DFT-PBEsol predicts that LaZnGa (space group P63/mmc) has a volume of 22.4 A^3/atom. r2SCAN+rVV10 gives CaGe2P2 (space group R-3m) a volume of 20.4 A^3/atom. DFT (r2SCAN) predicts that rhombohedral Ac$_3$Ir$_7$B$_2$ (space group R$\bar{3}$m) has a volume of 17.4 A^3/atom. DFT (r2SCAN) predicts that half-Heusler MgPdSb (space group F-43m) has a volume of 20.8 A^3/atom. HSE06+D3 gives rhombohedral thorium nitride iodide (space group R$\bar{3}$m) a volume of 25.0 A^3/atom. r2SCAN+rVV10 gives tetragonal Pd$_5$TlAs (space group P4/mmm) a volume of 16.3 A^3/atom. DFT (r2SCAN) predicts that rhombohedral Ba$_4$Sc$_2$Si$_2$O$_{11}$ (space group R$\bar{3}$m) has a volume of 14.5 A^3/atom. DFT (r2SCAN) gives rhombohedral CsTh$_3$Sb$_4$ (space group R$\bar{3}$m) a volume of 37.5 A^3/atom. r2SCAN+rVV10 predicts that NiAs-type PtBi (space group P63/mmc) has a volume of 22.7 A^3/atom. In the lab, it shows a volume of 22.13 Å³/atom (diffraction). DFT (r2SCAN) gives orthorhombic MgCoGa$_2$ (space group Pnma) a volume of 15.0 A^3/atom. DFT-PBE gives CuZn3Te4 (space group Pmn21) a volume of 28.4 A^3/atom. DFT (r2SCAN) gives Ta2O5 (space group I41/amd) a volume of 13.8 A^3/atom. Experimentally, Ta2O5 (Pmmm) has a volume of 12.73 Å³/atom (diffraction). hybrid DFT (HSE06) predicts that rhombohedral TlAlO$_2$ (space group R32) has a volume of 15.0 A^3/atom. When TlAlO2 (R-3m) is measured, the volume is 14.90 Å³/atom (diffraction). DFT (r2SCAN) predicts that tetragonal CaAl$_6$ (space group P4$_2$/mnm) has a volume of 19.3 A^3/atom. r2SCAN+rVV10 gives orthorhombic bismuthyl nitrate (space group Pcca) a volume of 12.2 A^3/atom. r2SCAN+rVV10 predicts that Hf2Bi (space group I4/mmm) has a volume of 22.9 A^3/atom.